tetragonal SnSi3Ge4 [I-42m, No. 121]; DFT (r2SCAN); cell parameter a: 5.685 angstrom; c lattice constant: 11.35 angstrom
L12 TiCo3, (111) surface plane, 8.2-Å-thick slab; DFT-PBEsol; work function: 4.90 eV
wurtzite zinc monoselenide, (11-20) surface plane, 8.1-Å-thick slab; DFT (LDA); CBM depth below vacuum: 3.67 eV [lab value: ZnSe (F-43m): electron affinity = 4.1 eV]
trigonal Cs6Cu2SO [P-3m1, No. 164]; PBE+D3(BJ); ΔE_f: -0.34 eV/atom
rhombohedral antimony tritelluride (Sb2Te3) [R-3m, No. 166]; PBE+D3(BJ); V/N: 31.4 Å^3/atom [lab value: volume = 31.24 Å³/atom (diffraction)]
rhombohedral manganous oxide (MnO) [R-3m, No. 166], neutral interstitial lithium (Li_i), periodic cell with 28 atoms; DFT-PBEsol; maximum displacement of a host atom from its unrelaxed position: 0.491 angstrom
r-BN [R3m], sheet, 2 layers; vdW-DF2; energy of cleavage: 0.45 J m⁻²
GeSb2Te4 [R3m]; DFT (r2SCAN) (remark: doubtful: it includes the strain energy of another functional's geometry); ΔE_f: -0.09 eV/atom [lab value: GeSb2Te4 (layered tetradymite-like, R-3m): formation enthalpy = -79.14 kJ/mol (298 K, silver-saturated, extrapolated from 455-505 K, EMF of galvanic cells)]
In2CS [R3m], neutral S vacancy, 28-atom cell, from the pure elements; SevenNet-0+D3(BJ) (machine-learned potential); formation enthalpy: 2.29 eV
trigonal WSiC2 [P3m1, No. 156]; DFT-PBE; cell parameter a: 3.113 angstrom; c lattice constant: 11.14 angstrom
tetragonal KLaTi2O6 [P4/mmm, No. 123], neutral titanium-site vacancy (V_Ti), periodic cell with 40 atoms; DFT (r2SCAN); total spin moment per cell: 4 μB; maximum spin magnetic moment on a single atom: 0.576 μB
orthorhombic Li2AgCl3 [Immm, No. 71], (010) surface plane, 7.9-Å-thick slab; DFT-PBE; VBM depth below vacuum: 5.54 eV
monoclinic RuPdGe2 [P21, No. 4], (100) surface plane, 4.9-Å-thick slab; DFT-PBEsol; CBM depth below vacuum: 4.51 eV
Hf2ZrS4Te2, neutral Zr-on-Hf antisite in a sheet, 36-atom cell; DFT-PBEsol; CBM depth below vacuum: 5.14 eV
orthorhombic CrFeAs2 [Pmc21, No. 26]; DFT-PBEsol; V/N: 13.4 Å^3/atom
orthorhombic CaZn2Si2 [Imm2, No. 44], (100) surface plane, 6.1-Å-thick slab; PBE+D3(BJ); work function: 3.83 eV